When hexagonal NbP in P-6m2 is calculated with GGA-PBEsol (remark: without LO-TO splitting), the highest zone-center phonon frequency is 369 cm⁻¹. When NbP (I41md) is measured, the highest zone-centre phonon is 391 cm⁻¹ (single crystal, Raman at room temperature). We ran PET-MAD-S 1.6+D3(BJ) (machine-learned potential) on cubic TaBiBa2O6 (under uniaxial strain of +1.5% in the [001] direction, other dimensions fixed) (remark: without LO-TO splitting) and found that its highest zone-center phonon frequency is 784 cm⁻¹. We ran GGA-PBE on an isolated sheet of ordered AlSe0.5S0.5 (remark: without LO-TO splitting) and found that its highest zone-center phonon frequency is 469 cm⁻¹. When hexagonal Ga2Mn3Lu3Si in P-6 is calculated with PET-OMat-S (machine-learned potential) (remark: without LO-TO splitting), the highest zone-center phonon frequency is 297 cm⁻¹. When rhombohedral ordered In0.5Al0.5P0.5Sb0.375As0.125 in R3m (-0.5% (0001) biaxial strain) is calculated with GGA-PBE (remark: without LO-TO splitting), the highest zone-center phonon frequency is 407 cm⁻¹. When graphite (C) in P6_3/mmc (-0.5% (0001) biaxial strain) is calculated with r2SCAN+rVV10 (remark: without LO-TO splitting), the highest zone-center phonon frequency is 1631 cm⁻¹. Measurements on unstrained C (P63/mmc) find a highest zone-centre phonon of 1338 cm⁻¹ (polycrystal, UV Raman). When 1T-NiTe2 in P-3m1 is calculated with LDA (remark: without LO-TO splitting), the highest zone-center phonon frequency is 226 cm⁻¹. We ran rVV10 on NbW3Se8 in P-6m2 (remark: without LO-TO splitting) and found that its highest zone-center phonon frequency is 302 cm⁻¹. We ran r2SCAN+D4 on tetragonal CdCsSb in P4/nmm (remark: without LO-TO splitting) and found that its highest zone-center phonon frequency is 140 cm⁻¹. We ran rigid-ion Morse (force field) on tetragonal TiBaO3 in P4mm (-1% uniaxial strain parallel to [100]) (remark: doubtful; without LO-TO splitting) and found that its highest zone-center phonon frequency is 651 cm⁻¹. Experimentally, unstrained TiBaO3 (tetragonal perovskite, P4mm) has a highest zone-centre phonon of 520 cm⁻¹ (powder, 300 K, Raman spectroscopy). We ran PET-OMAD-S+D3(BJ) (machine-learned potential) on CuI in P4/nmm (+1% uniaxial strain along [110]) (remark: without LO-TO splitting) and found that its highest zone-center phonon frequency is 176 cm⁻¹. In the lab, unstrained CuI (F-43m) shows a highest zone-centre phonon of 133 cm⁻¹ (single crystal, 80 K, Raman). We ran r²SCAN on Cs2GeF6 in Fm-3m (on the lattice of Cs2SiF6) (remark: without LO-TO splitting) and found that its highest zone-center phonon frequency is 600 cm⁻¹. As measured, unstrained Cs2GeF6 (Fm-3m) has a highest zone-centre phonon of 614 cm⁻¹ (powder, Raman). When orthorhombic PtK2SeS in Pmmm (-0.8% (001) biaxial strain) is calculated with LDA (remark: without LO-TO splitting), the highest zone-center phonon frequency is 351 cm⁻¹. We ran BLYP on rhombohedral ordered Sn0.5Si0.5C in R3m (remark: without LO-TO splitting) and found that its highest zone-center phonon frequency is 762 cm⁻¹. We ran MEAM (force field) on hexagonal MgLi in P-6m2 (-0.75% (10-10) biaxial strain) (remark: without LO-TO splitting) and found that its highest zone-center phonon frequency is 237 cm⁻¹. We ran PET-OMat-S (machine-learned potential) on monoclinic MoCrTa2P4 in Pm (remark: without LO-TO splitting) and found that its highest zone-center phonon frequency is 423 cm⁻¹.